r²SCAN run on AgInF₄ (C2/c, #15) finished: me* (19° from [100]) = 0.45 m₀, electron mass parallel to the b-axis = 0.47 m₀, effective mass of electrons at an angle of 19° to the normal of the ab plane = 0.49 m₀
r²SCAN run on La8Zn2Al (C2/m) finished: nearest-neighbour La–Zn distance = 2.97 Å, nearest-neighbour La–Al distance = 3.28 Å
r²SCAN run on Sr5Si4 (C2/m) finished: cell volume per atom = 29.5 Å³ per atom
r²SCAN run on YScNi₂Si₄ (Amm2, #38) finished: N_4d(EF) of Y in states/(eV·Y atom) = 0.47, N_3d(EF) of Sc in states/(eV·Sc atom) = 0.62, N_3d(EF) of Ni in states/(eV·Ni atom) = 0.30, N_3p(EF) of Si in states/(eV·Si atom) = 0.18
HSE06 run on AlTaW2O8 (P2/c) finished: maximum absolute local magnetic moment on W (atomic-sphere integration) = 0.80 Bohr magnetons
r²SCAN run on NdAu₂In₄ (Pnma, #62) finished: cell volume per atom = 23.1 Å³ per atom; vs experiment: volume = 22.45 Å³/atom (293 K, diffraction)
r²SCAN run on Zr₃TaRu₄ (R3̄m, #166) finished: N_4d(EF) of Zr in states/(eV·Zr atom) = 0.30, N_5d(EF) of Ta in states/(eV·Ta atom) = 0.52, N_4d(EF) of Ru in states/(eV·Ru atom) = 0.52
r²SCAN run on Ti₂Zn₂GaAl (P6̄m2, #187) finished: average Ti Bader charge = 1.11 e, average Zn Bader charge = -1.07 e, average Ga Bader charge = -0.65 e, average Al Bader charge = 0.58 e
r²SCAN run on AgAu₂Al₂ (P1̄, #2) finished: energy width ΔE of the hyperbolic window = 0.00 eV, interband ε2 averaged over 800–2500 nm = 42
r²SCAN run on YPtZnAl₂ (I4mm, #107) finished: density of states at the Fermi energy = 0.43 per eV per atom
r²SCAN run on UNi₂Si₂ (I4/mmm, #139) finished: N_6d(EF) of U in states/(eV·U atom) = 0.37, N_5f(EF) of U in states/(eV·U atom) = 1.08, N_3d(EF) of Ni in states/(eV·Ni atom) = 0.43, N_3p(EF) of Si in states/(eV·Si atom) = 0.17
r²SCAN run on TaW₈Mo₃ (C2/m, #12) finished: spectral reflectance R(λ) at 450 nm = 54 %, spectral reflectance R(λ) at 550 nm = 56 %, spectral reflectance R(λ) at 633 nm = 59 %, spectral reflectance R(λ) at 650 nm = 59 %